Computed values

* Co3 Fe4 Pd1 (No. 123): PBEsol volume 11.7 Å³/atom
* Ag2 Au1 Sn1 (No. 156): vdW-DF-cx computed band gap 0.00 eV
* Fe3 Sn1 (No. 225): LDA net moment 1.31 μB/atom; vs expt.: Fe3 Sn1 (P63/mmc): net moment = 1.7 μB/atom (at 2 K, by SQUID magnetometry, on a single crystal)
* RbCaNi4As4 (P4/mmm): PBE lattice constant a 4.031 Å, lattice constant c 11.85 Å